Calculated properties

Sr2AlNbO6 (Fm-3m), Zn substituting for Al, 1 in 4 by AM05 -> highest spin moment of any atom 0.139 μB
FrCrSe2, (11-20) film, about 8 Å thick (on the ordered crystal's own axes) by HISS -> highest spin moment of any atom 3.288 μB
PbFCl-type dysprosium oxide chloride by r2SCAN+SOC -> highest spin moment of any atom 4.785 μB [experimental value: ordered moment 10.1 μB (tetragonal PbFCl-type, for Dy, 3.5 K, powder neutron diffraction)]
Cs1 S3 V1, (100)-oriented film, roughly 10 angstroms thick, using the ordered phase's crystallographic axes, outermost sulfur atoms replaced by oxygen by DFT (PBEsol) -> highest spin moment of any atom 0.732 μB
cubic Ag1 Cl6 Co1 Rb2 (Fm-3m, no. 225), V_Ag×, 40-site supercell by DD-r2SCANH -> highest spin moment of any atom 3.010 μB
tetragonal Ag2 Ge1 Mn1 Te4 (I-42m, no. 121) by HSE06 hybrid DFT -> highest spin moment of any atom 4.460 μB
SrCo2Zn3 (P6/mmm) by r2SCAN meta-GGA -> highest spin moment of any atom 1.560 μB
triclinic F10 H1 P1 Pb2 (P-1, no. 2), Sb_Pb, 1 out of 4 by MS0 (remark: doubtful: differences from other cells or methods may come from unequal k-meshes, smearings or other settings) -> highest spin moment of any atom 0.408 μB
monoclinic KCrO2 (potassium chromite) (C2/m, no. 12) by LDA+U -> highest spin moment of any atom 2.840 μB
(11-20)-oriented trigonal Cs2 H6 Mn1 Na1 surface (P-3m1, no. 164), film thickness 6.2 Å by r2SCAN meta-GGA -> highest spin moment of any atom 1.710 μB
triclinic Ag3 Cl17 I1 K3 Os3 (P1, no. 1) by DFT (PBEsol) -> highest spin moment of any atom 1.130 μB
rhombohedral SrI2 (strontium diiodide) (R-3m, no. 166), Se_I (site 2 of 2), 1 out of 16 by rVV10 (remark: doubtful: two programs disagree under rVV10) -> highest spin moment of any atom 0.622 μB
orthorhombic NiSeO3 (nickel(II) selenite) (Pnma, no. 62) by BEEF-vdW (remark: not the ground state) -> highest spin moment of any atom 1.601 μB [experimental value: ordered moment 2.11 μB (for Ni, 2.3 K, neutron powder diffraction)]
YMn2PN (Cmcm) by HISS -> highest spin moment of any atom 2.846 μB
triclinic Bi1 Mn1 O5 V1 (P1, no. 1) by mTASK -> highest spin moment of any atom 4.655 μB
CrCu8 (I4/mmm), (110) surface, 10.8 Å film by r2SCAN meta-GGA (remark: doubtful: the result may have an error that comes from the set-up or the analysis) -> highest spin moment of any atom 3.473 μB
cubic AmO2 (americium(IV) oxide) (Fm-3m, no. 225) by M06-SX -> highest spin moment of any atom 5.197 μB
HoSI (Pmmn), sheet, 1 layer by LDA (VWN) -> highest spin moment of any atom 3.727 μB
rhombohedral Bi1 Fe1 La2 O6 (R3, no. 146) by DFT (PBEsol) (remark: doubtful: two programs disagree under PBEsol) -> highest spin moment of any atom 3.893 μB
monoclinic Br10 Hf3 I2 Ti1 (Cm, no. 8) by HSE12s -> highest spin moment of any atom 1.587 μB
double perovskite Ca2CoWO6 by BEEF-vdW -> highest spin moment of any atom 2.587 μB
triclinic Ag1 Br5 Cl1 Cs1 Ru1 (P1, no. 1) by TASK -> highest spin moment of any atom 1.366 μB
TlCr5Se8 (C2/m) by SCAN+rVV10 -> highest spin moment of any atom 3.112 μB
(010)-oriented monoclinic Mn1 Na1 O4 Rb2 surface (P21/m, no. 11), film thickness 8.9 Å by HSE06 hybrid DFT -> highest spin moment of any atom 1.637 μB